First-principles data

| compound | space group | case | theory | remark | result | experimental value |
|---|---|---|---|---|---|---|
| Rb2BaSnI6 | R3 | - | HSE06 | - | elastic stiffness c44 5.90 GPa; maximum zone-centre phonon frequency ω_max of the modelled cell 102.6 cm^-1; Poisson's ratio (Voigt–Reuss–Hill average) 0.357; v_L (polycrystal) 2.234 km/s; isotropic aggregate V_S 1.053 km/s; Debye temperature from elastic wave velocities 94.73 K | - |
| WTaN2 | P3m1 | - | r²SCAN | - | volume 12.5 Å3/atom | - |
| Ga5P4As | I-4 | - | r²SCAN | without LO-TO splitting | highest-frequency Γ mode without LO–TO splitting 389 cm^-1 | - |
| YHfNb2Ge2 | P4mm | - | optB86b-vdW | - | density of electronic states g(E) within roughly 0.2 eV on either side of the Fermi level 0.722 states/eV per atom | - |
| tin(II) oxide (SnO) | Pca21 | under 2 GPa pressure | LDA | without LO-TO splitting | highest-frequency Γ mode without LO–TO splitting 511 cm^-1 | - |
| ScZn2Al3 | P6/mmm | - | HSE06 | - | calculated electronic band gap 0.00 eV | - |
| VHfCN | I-4m2 | - | HISS | - | density of electronic states g(E) within roughly 0.2 eV on either side of the Fermi level 0.273 states/eV per atom | - |
| VPt2Ni2 | C2/m | - | r²SCAN | - | enthalpy of formation -0.33 eV atom⁻¹ | - |
| zinc diphosphide (ZnP2) | P63/mmc | - | LDA | - | bulk elastic modulus 95 GPa | ZnP2 (P43212): bulk modulus 63.6 GPa (by ultrasound, on a single crystal) |
| CaSn2Sb | P4/mmm | -3% biaxial strain in the (001) plane | LDA | - | volume 25.0 Å3/atom | - |
| Ta4W | I4/m | - | vdW-DF3-opt1 | - | density of electronic states g(E) within roughly 0.2 eV on either side of the Fermi level 1.086 states/eV per atom | - |
| MnBi2O6 | P-31m | - | HSE06 | not the ground state; doubtful | elastic stiffness c44 37.86 GPa; maximum zone-centre phonon frequency ω_max of the modelled cell 586.8 cm^-1; Poisson's ratio (Voigt–Reuss–Hill average) 0.322; v_L (polycrystal) 4.610 km/s; isotropic aggregate V_S 2.361 km/s; Debye temperature from elastic wave velocities 332.4 K | - |
| CaMg3Se4 | Cm | -2.4% axial strain in the [010] direction | PBEsol | - | ε_s 7.3 | - |
| PbGe8Si3 | P3m1 | under 2 GPa pressure | MS2 | - | volume 22.7 Å3/atom | - |
| BaSr2Ga | P4/mmm | - | MACE-MPA-0 (machine-learned potential) | - | lowest optical phonon frequency at Γ (imaginary shown as negative) 40.80 cm^-1 | - |
| LuTaN2 | P63/mmc | - | HSE06 | without LO-TO splitting | highest-frequency Γ mode without LO–TO splitting 696 cm^-1 | - |